First-principles data

At the GGA-PBEsol level, Pb₃Be₃S₂Se₄ [Cm] (+1.5% uniaxial strain along [010]) shows a strong-absorption onset (α = 10 μm⁻¹) of 1.832 eV, a reflectance (589 nm) of 33.30 %, an index of refraction at 589 nm of 3.600, an absorption index k at 589 nm of 0.657, an index of refraction at 193 nm of 1.621 and an absorption index k at 193 nm of 2.079.
According to r2SCAN-L, MgZnO₂ [I4̄2d] (+1.5% biaxial strain in the (001) plane, other dimensions held) has an average electron effective mass of 0.29 mₑ.
At the PET-MAD-S 1.6 (machine-learned potential) level, In₃Al₂N₄Sb [R3m] (at 3 GPa) shows a cell volume per atom of 16 A^3/atom.
At the vdW-DF-C09 level, BaFeN₃ [Pmc2₁] (remark: doubtful: it includes the strain energy of another functional's geometry) shows a ΔE_f of -0.7 eV per atom.
At the GGA-PBEsol level, MnPt₇ [I4/mmm] shows a ΔE_f of -0.2 eV per atom.
At the r²SCAN level, Ca₄V₃O₁₀ [I4/mmm] (on the lattice of Sr4V3O10) shows an average nearest-neighbor distance of 2.077 Å and a d_avg (Ca site to first-shell neighbours) of 2.691 Å.
At the HSE level, Nb₃Ta₂Mo₂ [R3̄m] shows a DOS near E_F (about ±0.2 eV) of 0.800 states/eV per atom, a VRH shear modulus G of 38.41 GPa, a Young's modulus (Voigt–Reuss–Hill average) of 108.7 GPa, a C11 of 255.2 GPa, a C12 of 202.9 GPa and a C13 of 168.7 GPa.
According to r²SCAN, Ag₂MgGeSe₃Te [Cm] has an average distance from the Mg site to its 4 nearest neighbors of 2.668 Å.
According to LDA, Cs₂TiF₂I₄ [C2/m] has a ΔE_f of -2.1 eV per atom.
According to vdW-DF-C09, CoPdAu₂In [P3m1] has a net spin moment of 0.0 μB/atom.
According to r²SCAN, high-temperature La₂WO₆ (-2.25% biaxial strain in the (001) plane) has a longest O–neighbour distance in the first coordination sphere of 2.625 Å and a strain along the (001) plane normal of 2.211 %.
According to PBEsol+SOC, hcp Ni (+3% uniaxial strain along [0001], other dimensions held) has a net spin moment of 0.6 μB/atom. When unstrained Ni (Fm-3m) is measured, the saturation moment per atom is 0.6 μB (bulk).
At the GGA-PBEsol level, LiZnInSe₃ [Cm] shows a mass density of 4.771 g/cc, an average nearest-neighbor distance of 2.464 Å, a cell parameter a of 13.65 Å, a cell length b of 4.096 Å, a c lattice constant of 5.838 Å and a conventional unit cell angle β of 115.3 deg.
According to CHGNet 0.3.0 (machine-learned potential), keatite (SiO2) [P43212] (+1.5% uniaxial strain along [001]) has a cell volume per atom of 15 A^3/atom. When unstrained SiO2 (P41212) is measured, the volume is 13.34 Å³/atom (diffraction).
At the GGA-PBEsol level, Mg₅Ir₆Al [Immm] shows a θ_D^el of 343.8 K.
At the HISS level, BaNiPb2 [Cmcm] shows a cell volume per atom of 28 A^3/atom.
According to r²SCAN, ZnGeO₃ [R3̄c] has an average electron effective mass of 0.24 mₑ.
At the LDA level, Ba2Mo2CO5 [P4/mmm] shows a DOS near E_F (about ±0.2 eV) of 0.294 states/eV per atom.
At the GGA-PBEsol level, SrAu₃Ni₂ [P6/mmm] (remark: without LO-TO splitting) shows a highest phonon wavenumber at q = 0 (without LO–TO splitting) of 253 1/cm.
At the r²SCAN level, RuCu4Ag4 [I4/mmm] shows a ΔE_f of 0.3 eV per atom.
At the MS1 level, GdKS₂ [R3̄m] shows a largest local magnetic moment (spin contribution) of 6.837 Bohr magnetons.
At the GGA-PBEsol level, Fe13Ga3 [Amm2] (at 10 GPa) shows a DOS near E_F (about ±0.4 eV) of 0.943 states/eV per atom, a spin polarization near the Fermi level of -11.17 % and a largest local magnetic moment (spin contribution) of 2.259 Bohr magnetons.
According to r²SCAN, Nb₂Co₃Ag₂ [R3m] has a DOS near E_F (about ±0.2 eV) of 0.791 states/eV per atom, a spin polarization near the Fermi level of -26.26 % and a largest local magnetic moment (spin contribution) of 2.048 Bohr magnetons.
According to r²SCAN, RbKH₂I₄ [I422] (+1.5% uniaxial strain along [100]) has a calculated VBM–CBM gap of 4.2 eV.
According to SCAN0, Al3AuO6 [P-1] (at 6 GPa) has a calculated VBM–CBM gap of 4.7 eV.
According to DD-RSH-CAM, γ-Mg₂GeO₄ has a calculated VBM–CBM gap of 7.2 eV. Measurements on Mg2GeO4 (spinel, Fd-3m) find an optical gap of 5.1 eV (film, spectroscopic ellipsometry).
According to r²SCAN, Ba₂TiSnO₆ [Fm3̄m] has a mass density of 6.635 g/cc, an average nearest-neighbor distance of 2.173 Å, a cell parameter a of 8.132 Å and an average distance from the Ba site to its 12 nearest neighbors of 2.876 Å.
At the GGA-PBEsol level, Fe₆PtPdNi₂ [P4mm] shows a DOS near E_F (about ±0.2 eV) of 0.802 states/eV per atom, a spin polarization near the Fermi level of -44.28 %, a VRH shear modulus G of 84.23 GPa, a Young's modulus (Voigt–Reuss–Hill average) of 222.1 GPa, a C11 of 343.6 GPa and a C12 of 98.69 GPa.
According to HSE, Cu₂CdGeS₂Te₂ [Fmm2] (-0.75% uniaxial strain along [001]) has a cell parameter a of 8.252 Å, a cell length b of 8.389 Å, a c lattice constant of 11.21 Å, a mass density of 5.406 g/cc, an average nearest-neighbor distance of 2.415 Å and a minimum distance from Cd to its nearest neighbors of 2.643 Å.
According to PET-MAD-S 1.6 (machine-learned potential), InY₂Al₄N₇ [R3m] has a cell volume per atom of 13 A^3/atom.
At the r²SCAN level, Co₃Si₂ [R3̄m] shows a net spin moment of 0.3 μB/atom.
At the HSE06+D3(BJ) level, Ca₂CrO₃Br [P4/nmm] (remark: not the ground state) shows a net spin moment of 0.4 μB/atom.